First-principles data

According to r2SCAN, a neutral Nb-on-Ag antisite in NbCo4Ag (F-43m) (24-atom cell) has an average outward displacement of the defect's nearest neighbors of 0.010 Å and a maximum atomic displacement in the host lattice of 0.028 Å.

According to r2SCAN, Ca₃MgS₂O₂ (Cmmm) has a K_0 of 76 GPa.

According to HISS, a neutral Mg vacancy in MgSc2RuC (P4/mmm) (30-atom cell) has an average DOS within approximately ±0.4 eV of the Fermi level of 0.249 states/eV per atom.

According to PBEsol, the point defect Hf_Ti (site 2 of 4) in Ti₅NbC₃ (C2/m) (1 in 20) has an average DOS within approximately ±0.4 eV of the Fermi level of 0.623 states/eV per atom.

According to r2SCAN, the (11-20) surface plane of RhCo₂Ni (P3m1) (6.4 Å film) has a magnetic moment per atom of 1.39 μB/atom.

According to PET-OMat-S (machine-learned potential), Ba3HfTiMnO9 (P3m1) has a θ_D from the mean sound velocity of 528.1 K.

According to HSE12, the (100) surface plane of Ag₃PSe₄ (Pmn2₁) (11.8 Å film) has a calculated E_g of 2.18 eV.

According to r2SCAN+D3(BJ)+SOC, WPt₃ (P6₃/mmc) has a volume per atom of 15.1 Å^3/atom.

At the HSE06 level, the (11-20) surface plane of Al₂B₂P₃As (P3m1) (7.0 Å film) shows an electron affinity of 3.92 eV.

According to PBEsol, Sn substituting for Mn (3-fold site) in Mn23C6 (Fm-3m) (1 in 23) (remark: doubtful) has a lattice parameter a of 10.37 Å, an average distance from the impurity site to the 3 nearest atoms of 2.359 Å and a volume change per atom of 3.843 %.

According to r2SCAN, a 2D form of ZrTi₂SnSe₈ (C2/m) (2 layers) (remark: doubtful: the cells may differ in a second way, such as a distortion that only some of them made, so their differences needn't come from the stated change) has an average DOS within approximately ±0.2 eV of the Fermi level of 0.103 states/eV per atom.

According to HSE12, CaCu₂O₄ (I4₁/a) has a calculated widest DOS gap near the Fermi level E_F of 2.580 eV and a calculated HOMO-LUMO gap of 2.580 eV.

At the r2SCAN+SOC level, the (010) surface plane of InGaS₂Se (Cm) (5.7 Å film) (remark: doubtful: it includes the strain energy of another functional's geometry) shows a γ_surf of 0.44 J m⁻².

At the HSE06 level, C substituting for N (site 3 of 7) in In3GaAl3N7 (R3m) (1 in 21) shows a calculated HOMO-LUMO gap of 0.000 eV.

According to HISS, the (11-20) surface plane of potassium metatantalate (R-3) (8.1 Å film) has a calculated min. direct gap of 6.635 eV. Experimentally, bulk KTaO3 (Pm-3m) has a smallest direct gap of 4.35 eV (single crystal, spectroscopic ellipsometry).

At the HSE06 level, Ca₆S₅ (C2/m) shows a lattice parameter a of 6.959 Å, a lattice parameter b of 12.05 Å, a lattice parameter c of 6.960 Å, a density of 2.418 g/cm^3, an average nearest-neighbor distance ⟨d_NN⟩ of 2.841 Å and an interaxial angle β in the conventional cell of 109.5 deg.

According to r2SCAN+rVV10, the point defect Ag_Sn in a sheet of SnAt₂ (1 in 12) has a vacuum work function of 5.49 eV.

At the vdW-DF3-opt1 level, diplatinum silicide (I4/mmm) shows an average DOS within approximately ±0.4 eV of the Fermi level of 0.272 states/eV per atom.

At the PET-OMAD-S (machine-learned potential) level, Ca4AgCuN2 (Amm2) shows a volume per atom of 19.1 Å^3/atom.

At the WC level, PtSi2 (Pnnm) shows an average DOS within approximately ±0.2 eV of the Fermi level of 0.339 states/eV per atom.

At the r2SCAN+D3(BJ) level, the point defect V_Zn⁰ in MgCd₂ZnSe₄ (Pm) (32-atom cell) shows a calculated widest DOS gap near the Fermi level E_F of 1.814 eV and a calculated HOMO-LUMO gap of 0.000 eV.

At the PET-OMat-S (machine-learned potential) level, the point defect Al_Ge (next to 4 Cu and 4 V) in ZrVCu₂Ge₄ (P4mm) (1 in 16) shows an energy of substitution of -0.31 eV.

According to r2SCAN+rVV10, the point defect Zn_In (4-fold site) in tetragonal indium(II) telluride (I4/mcm) (1 in 16) (remark: doubtful: it includes the strain energy of another functional's geometry) has an energy of substitution of 0.23 eV.

According to r2SCAN+rVV10, Au substituting for Si (site 2 of 3) in Fe11Si5 (Pm-3m) (1 in 10) (remark: doubtful: the cells may be in different spin or electronic states, so their differences needn't come from the stated change) has a spin polarization near E_F of -39.08 % and a net μ_spin per cell of 45.23 Bohr magnetons.

At the HSE06 level, Bi substituting for Sn in MgTl2SnS4 (I-42m) (1 in 4) shows a lattice parameter a of 7.952 Å, a lattice parameter c of 6.634 Å, an average distance from the impurity site to the 4 nearest atoms of 2.580 Å and a volume change per atom of 0.871 %.

According to PBEsol, the point defect Bi_Ti in NiCr₂TiO₆ (R3) (1 in 4) has an energy of substitution of 6.81 eV.

At the HISS level, the (010) surface plane of Sr₂ZnNBi (P2₁/m) (6.3 Å film) (remark: doubtful) shows an electron affinity of 2.70 eV.

At the r2SCAN+SOC level, a 2D form of PtNb₂S₄Se₂ (C2/m) (1 layer) shows an average DOS within approximately ±0.2 eV of the Fermi level of 0.169 states/eV per atom.

According to HSE06, the point defect Pb_Ni in nickel tungsten oxide (P2/c) (1 in 4) (remark: not the ground state) has a calculated widest DOS gap near the Fermi level E_F of 2.720 eV, a calculated HOMO-LUMO gap of 2.720 eV, a net μ_spin per cell of 6 Bohr magnetons and a maximum local spin moment of 1.779 Bohr magnetons. Measurements on undoped NiWO4 (wolframite, P2/c) find a band gap of 2.97 eV.

At the optPBE-vdW level, the point defect Ga_B⁰ (site 1 of 5) in Ga₂B₅P₆Sb (R3m) (42-atom cell, from the pure elements) (remark: doubtful: it includes the strain energy of another functional's geometry) shows a defect formation energy of 0.11 eV.

According to OFR2, the point defect Ru_V⁰ in VRu₄Si₃ (P4/mmm) (32-atom cell) has an average DOS within approximately ±0.4 eV of the Fermi level of 0.534 states/eV per atom, a spin polarization near E_F of 42.85 %, a net μ_spin per cell of 2.647 Bohr magnetons and a maximum local spin moment of 1.090 Bohr magnetons.

At the OFR2 level, ScPd₅Al₄ (P4/mmm) shows an average DOS within approximately ±0.4 eV of the Fermi level of 0.433 states/eV per atom.